Calculated properties

| crystal | space group | case | observed | method | result |
|---|---|---|---|---|---|
| Pd$_{2}$CuCl$_{6}$ | P2$_{1}$/c, No. 14 | - | - | r²SCAN+rVV10 | density 4.15 g/cm³; cohesive energy 3.04 eV/atom |
| CdOsCs$_{2}$H$_{6}$ | Fm$\bar{3}$m, No. 225 | - | - | r²SCAN | largest atomic moment 0.79 μB; magnetisation 0.00 T; size of the spin polarisation at Fermi level 0.0 %; lead of parallel spins over the best other order -82 meV per magnetic atom |
| Al$_{3}$Mg$_{5}$Y$_{4}$ | P$\bar{6}$m2, No. 187 | - | - | r²SCAN | calculated band gap 0.00 eV |
| TiRhNaO$_{4}$ | Cmc2$_{1}$, No. 36 | - | - | r²SCAN | energy of formation -2.17 eV/atom |
| 1T-SnSe2 | P-3m1 | - | volume = 25.74 Å³/atom (diffraction) | optB86b-vdW | volume 26.2 Å³/atom |
| Mo$_{2}$SrO$_{4}$ | Cmcm, No. 63 | - | - | r²SCAN+U | net moment 0.00 μB/atom |
| Pt$_{3}$Tl$_{2}$S$_{4}$ | Fmmm, No. 69 | - | - | r²SCAN+rVV10 | volume 22.3 Å³/atom |
| CuY$_{2}$O$_{4}$ | Cmce, No. 64 | kelvin: 600 | - | PBEsol+DMFT at 600 K, paramagnetic | lasting local moment by DMFT 0.8 μB; largest instantaneous local moment along one axis by DMFT 0.92 μB |